Computed values

SevenNet-l3i5 (machine-learned potential) run on AsGa2InN2 (P3m1, No. 156), under biaxial strain of +3.6% in the (10-10) plane, other dimensions fixed (remark: without LO-TO splitting) finished: highest optical phonon frequency at Γ = 467 cm^-1
DFT (r2SCAN) run on Al3AsInN2P (Cm, No. 8) finished: D_calc = 4.117 g cm⁻³, average nearest-neighbor distance = 2.098 Å, length of lattice vector a = 12.34 Å, lattice parameter b = 3.532 Å, lattice constant c = 6.188 Å, β (conventional cell) = 99.47 °
optB88-vdW run on ordered Cs0.4Li0.6H (C2/m, No. 12) finished: computed smallest valence-to-conduction band gap at the same k-point = 3.251 eV
AM05 run on K4PdPtS4 (Cm, No. 8) finished: computed band-gap energy = 0.99 eV
GAM run on AgCdHfZr (P4mm, No. 99) finished: formation energy per atom = -0.04 eV/atom
DFT-PBEsol run on SrTiSi2O7 (Cmcm), +0.75% uniaxial strain along [001] finished: minimum optical phonon frequency ω_min at the Γ point (imaginary modes negative) = 64.70 cm^-1, average high-frequency dielectric constant = 3.306, isotropically averaged refractive index n(λ → ∞) = 1.818
DFT-PBEsol run on AuBaGe2Si (I4mm, No. 107) finished: DOS within ~0.2 eV of EF = 0.242 states/eV per atom, isotropically averaged Drude plasma energy = 4.962 eV, basal-plane Drude plasma energy ħω_p = 5.799 eV, c-axis unscreened plasma energy = 2.570 eV, bulk resistivity × MFP, directional mean = 18.71 10⁻¹⁶ Ω m², ρ0λ within the basal plane = 14.00 10⁻¹⁶ Ω m²
DFT-PBEsol run on ordered LaZr0.5Ti0.5Ge (Immm, No. 71) finished: average volume per atom = 23.3 Å³ per atom
rVV10 run on ordered HfSe2I1.5Br0.5 (P1, No. 1) finished: formation energy per atom = -1.04 eV/atom
DFT (r2SCAN) run on As2BiGd3 (P-3m1, No. 164) finished: average volume per atom = 27.6 Å³ per atom
HISS run on ScZnRhO4 (Imma) finished: computed smallest valence-to-conduction band gap at the same k-point = 3.737 eV
hybrid DFT (HSE06) run on SnSi7 (P-4m2), +0.5% biaxial strain in the (001) plane finished: computed band-gap energy = 0.85 eV
DFT-PBEsol run on N6Nb5Ta (P-62m, No. 189) finished: formation energy per atom = -1.31 eV/atom
HSE03 run on LuSe4Ta (P2/c, No. 13) finished: average volume per atom = 24.5 Å³ per atom
PBEsol+D3(BJ) run on AlGaS2Se2Sr (Ama2, No. 40) finished: hole eff. mass (directional harmonic avg.) = 0.745 m_0
DFT-PBEsol run on Ga5IrTi3 (P-62m, No. 189), in the unit cell of Zr3IrGa5 finished: bulk resistivity at room temperature = 140.5 uOhm cm
BLYP run on SnGe4 (R3m), at 6 GPa finished: average volume per atom = 25.5 Å³ per atom
DFT-PBEsol run on ZnMoO4 (P2/c), +3% uniaxial strain along [001] finished: average volume per atom = 10.9 Å³ per atom [measured: unstrained ZnMoO4 (P-1): volume 14.27 Å³/atom (diffraction)]
PET-OMat-S (machine-learned potential) run on Sr2AuZn (R3m) finished: incompressibility = 19 GPa
rVV10 run on ordered Hf0.5Zr0.5STe (Cm, No. 8), under biaxial strain of +2% in the (100) plane, other dimensions fixed finished: minimum optical phonon frequency ω_min at the Γ point (imaginary modes negative) = 56.06 cm^-1
r2SCAN+D3(BJ)-ATM run on Sc2AlF9 (P-3m1) (remark: without LO-TO splitting) finished: highest optical phonon frequency at Γ = 703 cm^-1
DFT-PBEsol run on BiCa2I (R-3m, No. 166) (remark: doubtful) finished: average high-frequency dielectric constant = 7.908, isotropically averaged refractive index n(λ → ∞) = 2.812
DFT (r2SCAN) run on AlBNP (P3m1), at 10 GPa finished: volumetric change = -4.980 %
DFT (r2SCAN) run on KO2Rh (P63/mmc, No. 194) finished: formation energy per atom = -1.31 eV/atom
r2SCAN+D3(BJ)-ATM run on Ag2GeS2Se (Cmc21, No. 36) finished: formation energy per atom = -0.31 eV/atom
hybrid DFT (HSE06) run on WCuSe2 (P63mc) finished: formation energy per atom = -0.08 eV/atom
hybrid DFT (HSE06) run on Ag3Cu (Pmm2, No. 25) (remark: without LO-TO splitting) finished: highest optical phonon frequency at Γ = 175 cm^-1
DFT (r2SCAN) run on MnPbRb2S4 (I-42m, No. 121) (remark: not the ground state) finished: magnetization M = 0.00 Bohr magnetons per atom
DFT-PBEsol run on TiMoGe (Pmmn) finished: incompressibility = 182 GPa
MS-B86bl run on Hg3ZnSe4 (I-42m) finished: formation energy per atom = -0.28 eV/atom
SevenNet-l3i5 (machine-learned potential) run on double perovskite Cs2I6NaY (Fm-3m, No. 225) finished: average volume per atom = 47.7 Å³ per atom
PBEsol+DMFT run on LiTiRhPb (F-43m), at 5 GPa finished: largest long-lived d-shell local moment in the paramagnetic state = 0.027 μB, largest equal-time local magnetic moment of any d shell = 1.637 μB